Computed values

Calculations on 2H-WS2 with r2SCAN+rVV10 yield a C33 of 48.88 GPa, a C44 of 15.96 GPa and a Poisson's ratio (Voigt–Reuss–Hill average) of 0.211.
With WC, we obtain for a sheet of HfNbS4 (-2% biaxial strain in its plane) a density of electronic states g(E) within roughly 0.2 eV on either side of the Fermi level of 0.347 states/eV per atom.
Calculations on ordered In0.5Ga0.5Se (R3m, rhombohedral) with DFT (LDA) yield a calculated smallest direct gap of 0.234 eV.
Calculations on NaY2FeO6 (R-3, rhombohedral) (+3% uniaxial strain parallel to [0001]) with DFT (LDA) yield a largest local spin magnetic moment μ_spin of 2.502 Bohr magnetons.
Calculations on MoO2 (Fm-3m, cubic) with DFT-r2SCAN yield a largest local spin magnetic moment μ_spin of 1.308 Bohr magnetons.
With DFT-PBE, we obtain for NbVW2 (P2/m, monoclinic) (P2/m-ordered, unlike-pair fraction 50%) a cell volume per atom of 15.9 Å3/atom.
Calculations on ferroelectric RbH2PO4 with DFT-PBE yield a Hill shear modulus of 12.26 GPa, a Hill-averaged Young's modulus of 30.88 GPa and an energy relative to the P21/c phase of -6.19 meV per atom.
Calculations on PtPdNi2Ge4 (Pm) (-2.4% biaxial strain in the (001) plane) with DFT-PBEsol yield a calculated VBM–CBM gap of 0.00 eV.
With rVV10, we obtain for CdPd6Au (P4/mmm, tetragonal) a density of electronic states g(E) within roughly 0.2 eV on either side of the Fermi level of 1.019 states/eV per atom.
Calculations on WC-type TaC with SevenNet-0 (machine-learned potential) yield a cell volume per atom of 11.6 Å3/atom. In experiments on TaC (Fm-3m), the volume is 11.04 Å³/atom (diffraction).
With SevenNet-l3i5+D3(BJ) (machine-learned potential), we obtain for ZrPtS4 (P2/m, monoclinic) (-3% equibiaxial strain in (100)) a cell volume per atom of 18.7 Å3/atom.
Calculations on HfNb2N3 (P2/m, monoclinic) with rev-vdW-DF2 (remark: doubtful: it includes the strain energy of another functional's geometry) yield a formation energy of -1.44 eV per atom.
Calculations on CSi7 (P-4m2, tetragonal) with DFT-r2SCAN yield a calculated VBM–CBM gap of 0.00 eV.
With DFT-r2SCAN, we obtain for SnO2 (P42/mnm) (on the lattice of WO2) a mean NN distance of 1.972 Å and an average nearest-neighbor distance at the 6-coordinate Sn site of 2.007 Å.
With DFT-PBE, we obtain for PdAuSn8 (C222, orthorhombic) a formation energy of -0.09 eV per atom.
With DFT-PBEsol, we obtain for LiPdGa2 (Fm-3m, cubic) (+2.4% equibiaxial strain in (001)) a cell volume per atom of 14.3 Å3/atom. When unstrained LiPdGa2 (Fm-3m) is measured, the volume is 13.87 Å³/atom (diffraction).